{"formula": "rocksalt tin telluride", "sg": "Fm-3m", "xc": "r2SCAN", "lattice parameter a [Å]": 6.358, "density [g cm⁻³]": 6.367, "average nearest-neighbor distance [Å]": 3.179, "minimum first-shell coordination distance d_min of Sn [Å]": 3.179, "longest center-to-vertex distance in the Sn coordination polyhedron [Å]": 3.179, "experiment": "a = 6.313 Å (300 K), density = 6.5 g/cm³ (cubic, 298 K)"}
{"formula": "Ta2O5 (tantalum pentoxide)", "sg": "Pmm2", "case": "uniaxial strain ∥ [010]: +3%", "xc": "PBEsol", "lattice parameter a [Å]": 3.838, "lattice constant b [Å]": 7.529, "cell length c [Å]": 6.112, "density [g cm⁻³]": 8.308, "average nearest-neighbor distance [Å]": 1.939, "minimum first-shell coordination distance d_min of O [Å]": 1.920, "experiment": "unstrained Ta2O5 (α, orthorhombic (low)): density = 8.3 g/cm³"}
{"formula": "lanthanum ruthenium aluminum oxide (La2RuAlO6)", "sg": "P4/mmm", "case": "under 6 GPa pressure", "xc": "PBEsol", "lattice parameter a [Å]": 3.819, "cell length c [Å]": 7.636, "density [g cm⁻³]": 7.483, "average nearest-neighbor distance [Å]": 2.042, "minimum first-shell coordination distance d_min of Al [Å]": 1.834, "longest center-to-vertex distance in the Al coordination polyhedron [Å]": 1.909}
{"formula": "quartz (silica)", "sg": "P3_221", "xc": "PBEsol", "lattice parameter a [Å]": 4.950, "cell length c [Å]": 5.442, "density [g cm⁻³]": 2.592, "average nearest-neighbor distance [Å]": 1.619, "experiment": "a = 4.913, c = 5.405 Å (α-quartz), density = 2.65 g/cm³ (β-quartz (low-temperature, trigonal), 298 K)"}
{"formula": "lanthanum iron oxide (La4Fe3O10)", "sg": "I4/mmm", "xc": "PBE+U", "lattice parameter a [Å]": 3.980, "cell length c [Å]": 28.15}
{"formula": "gadolinium gallium boride (GdGa3B3)", "sg": "R3m", "xc": "PBEsol", "lattice parameter a [Å]": 7.531, "cell length c [Å]": 7.224, "density [g cm⁻³]": 5.600, "average nearest-neighbor distance [Å]": 1.965}
{"formula": "KBe2BO3F2", "sg": "R32", "case": "under 5 GPa pressure", "xc": "PBEsol", "lattice parameter a [Å]": 4.424, "cell length c [Å]": 15.79, "density [g cm⁻³]": 2.864, "average nearest-neighbor distance [Å]": 1.569, "minimum first-shell coordination distance d_min of F [Å]": 1.502, "longest center-to-vertex distance in the F coordination polyhedron [Å]": 1.502, "experiment": "KBe2BO3F2 (R32) at ambient pressure: a = 4.427, c = 18.744 Å (diffraction), density = 2.4 g/cm³ (single crystal)"}
{"formula": "BaSb2", "sg": "P21/m", "xc": "PBEsol", "lattice parameter a [Å]": 5.179, "lattice constant b [Å]": 4.385, "cell length c [Å]": 9.121, "density [g cm⁻³]": 6.237, "average nearest-neighbor distance [Å]": 3.106, "cell angle beta (conventional cell) [°]": 101.8}